{"compound": "ordered Sn0.25Ge0.75", "space_group": "P3m1", "system": "In on the Sn site (In(Sn)) (site 2 of 2), x_In = 25%", "method": "DFT-PBEsol", "lattice parameter a [angstrom]": 4.139, "c-axis lattice parameter [angstrom]": 13.82, "⟨d⟩ from the doped site to its 4 NNs [angstrom]": 2.632, "relative change in volume per atom [%]": -0.300}
{"compound": "Hf3CN2", "space_group": "P2/m", "system": "S substituting for N (site 1 of 3), 1 in 8", "method": "MACE-MPA-0 (machine-learned potential)", "ΔE_sub [eV]": 2.4}
{"compound": "YScAlInN4", "space_group": "Pmm2", "method": "DFT-PBEsol", "formation energy [eV atom⁻¹]": -1.2}
{"compound": "(0001) Au2Ag surface", "space_group": "P-3m1", "system": "d_slab = 14.1 Å", "method": "DFT-PBEsol", "E_vac − E_F [eV]": 5.1}
{"compound": "4H-SnS2", "space_group": "P63mc", "system": "free-standing 2D crystal, thickness 1 layer", "experimental value": "SnS2 (P-3m1): ionisation energy 6.44 eV (single crystal, 300 K, slight surface contamination, possible band bending, XPS)", "method": "rSCAN", "ionization potential (IP) [eV]": 7.1}
{"compound": "Pd4Al3Ge", "space_group": "R3", "method": "DFT-PBEsol", "formation energy [eV atom⁻¹]": -0.8}
{"compound": "tetradymite-type Sb2SeTe2", "space_group": "R-3m", "system": "sheet, 3 layers", "experimental value": "bulk Sb2SeTe2 (R-3m): band gap 0.34 eV (296 K, optical transmission)", "method": "HSE03", "calculated min. direct gap [eV]": 0.388}
{"compound": "(110) ordered Ga0.5Al0.5N surface", "space_group": "P4/mmm", "system": "d_slab = 8.3 Å", "method": "HSE06@PBE", "ionization potential (IP) [eV]": 5.1}
{"compound": "(0001) D019 MoCo3 surface", "system": "d_slab = 6.1 Å", "method": "DFT-PBE", "E_vac − E_F [eV]": 5.0}
{"compound": "Pb2SnO3", "space_group": "P21/m", "method": "rev-vdW-DF2", "lattice parameter a [angstrom]": 4.996, "b-axis length [angstrom]": 3.974, "c-axis lattice parameter [angstrom]": 11.88}
{"compound": "BiSbSeTe2", "space_group": "Pm", "system": "sheet, 2 layers", "method": "DFT (LDA)", "remark": "doubtful", "electron affinity (EA) [eV]": 4.7}
{"compound": "As2S3", "space_group": "C2/m", "experimental value": "As2S3 (amorphous): optical gap 2.3 eV (absorption edge, glass)", "method": "rev-vdW-DF2", "calculated max. energy gap near E_F [eV]": 0.834, "calculated energy gap between occupied and unoccupied states [eV]": 0.834}
{"compound": "PdNiGeSi", "space_group": "Pmn21", "system": "Ga substituting for Ge, 1 in 8", "method": "DFT (r2SCAN)", "remark": "doubtful: it includes the strain energy of another functional's geometry", "ΔE_sub [eV]": -0.4}
{"compound": "(100) Ir4Pd surface", "space_group": "C2/m", "system": "d_slab = 11.9 Å", "method": "DFT (r2SCAN)", "remark": "doubtful: it includes the strain energy of another functional's geometry", "surface energy σ [J m-2]": 2.7}
{"compound": "NbSe2", "space_group": "P63/mmc", "method": "DFT-PBE", "DOS within ~0.2 eV of E_F [states/eV per atom]": 0.904}
{"compound": "SnSi2Ge3", "space_group": "P3m1", "system": "(11-20) surface, 4.1 Å film, hydrogen-capped", "method": "DFT (r2SCAN)", "electron affinity (EA) [eV]": 2.8}
{"compound": "BaCaW2O8", "space_group": "I-4", "method": "DFT-PBEsol", "shear modulus (VRH average) [GPa]": 26.49, "isotropic Young's modulus in the Voigt–Reuss–Hill (VRH) scheme [GPa]": 70.49, "highest Γ-point phonon frequency of the simulation cell [cm^-1]": 919.5, "ΔH_mix relative to CaWO4 (I41/a) and BaWO4 (I41/a) [meV/atom]": 32.63, "VRH Poisson's ratio": 0.331, "polycrystalline P-wave velocity [km s⁻¹]": 4.059}
{"compound": "YZnAsO", "space_group": "P4/nmm", "system": "(100) surface, 4.0 Å film", "method": "DFT (LDA)", "electron affinity (EA) [eV]": 3.5}
{"compound": "CaPtGa", "space_group": "Pnma", "system": "(010) surface, 8.8 Å film", "method": "DFT (r2SCAN)", "calculated band gap [eV]": 0.0}
{"compound": "NbWS2Se2", "space_group": "P3m1", "system": "vanadium on the W site, substitution level 1/4", "method": "PBE+D3(BJ)", "lattice parameter a [angstrom]": 3.292, "c-axis lattice parameter [angstrom]": 12.26, "⟨d⟩ from the doped site to its 6 NNs [angstrom]": 2.440, "relative change in volume per atom [%]": -0.196}
{"compound": "Hf2TiS3Se3", "space_group": "Cm", "system": "sheet, 2 layers", "method": "vdW-DF", "calculated band gap [eV]": 0.3}
{"compound": "tetragonal WSi2", "experimental value": "volume 13.48 Å³/atom (diffraction)", "method": "PET-OMat-S (machine-learned potential)", "V/N [Å³ per atom]": 14}
{"compound": "(0001) Mg3Au surface", "space_group": "P-3c1", "system": "d_slab = 4.3 Å", "method": "PET-OMat-S (machine-learned potential)", "surface energy σ [J m-2]": 0.7}
{"compound": "ordered Cd0.25Zn0.75O", "space_group": "P3m1", "experimental value": "Cd0.25Zn0.75O (alloy, P63mc): band gap 2.46 eV (film, near-band-edge luminescence)", "method": "DFT (LDA)", "remark": "doubtful: the gap is so narrow that the bands may be crossed or inverted", "calculated min. direct gap [eV]": 0.095}
{"compound": "(110) zinc-blende SnC surface", "system": "7.2 Å layer with hydrogen surface passivation", "method": "SevenNet-0 (machine-learned potential)", "excess energy per unit surface area vs. the bulk and free H2 molecules [J m-2]": -0.105}
{"compound": "Ti2Sn2S4Te3Se", "system": "sheet", "method": "DFT-PBE", "remark": "doubtful", "E_vac − E_F [eV]": 5.4}
{"compound": "ordered CdS0.75Se0.25", "space_group": "P3m1", "system": "neutral vacant S site (Va(S)) (site 1 of 3), 32-atom host supercell", "method": "DFT (r2SCAN)", "calculated max. energy gap near E_F [eV]": 1.698, "calculated energy gap between occupied and unoccupied states [eV]": 1.698}
{"compound": "BeSnP2", "system": "(110)-oriented film, thickness t ≈ 10 Å (ordered-cell indices), Sb substitution at the outermost P sites", "method": "DFT (LDA)", "electron affinity (EA) [eV]": 4.3}
{"compound": "SrCaOsH6", "space_group": "F-43m", "system": "Co on the Os site (Co(Os)), substitution level 1/4", "method": "DFT-PBEsol", "remark": "doubtful: the moment doesn't fit the electron count, so bands are partly filled on this k-mesh", "calculated max. energy gap near E_F [eV]": 1.665, "calculated energy gap between occupied and unoccupied states [eV]": 0.000}
{"compound": "ordered AgIn0.5Ga0.5Te2", "space_group": "I-4", "method": "WC", "bulk elastic modulus [GPa]": 48}
{"compound": "Ba5SrGaBiO2", "space_group": "Pmm2", "method": "DFT (r2SCAN)", "calculated density [g cm⁻³]": 5.721, "⟨d_NN⟩ [angstrom]": 2.899, "lattice parameter a [angstrom]": 5.329, "b-axis length [angstrom]": 5.432, "c-axis lattice parameter [angstrom]": 10.88, "mean Ba–neighbor distance (2 nearest neighbors) [angstrom]": 2.713}
{"compound": "Y2Sc2AlInN6", "space_group": "Cm", "method": "DFT-PBEsol", "directionally averaged hole effective mass (harmonic mean) [mₑ]": 0.467, "ΔH_mix relative to Y2Sc3InN6 (C2/m) and Y2Al3InN6 (C2/m) [meV/atom]": 38.94}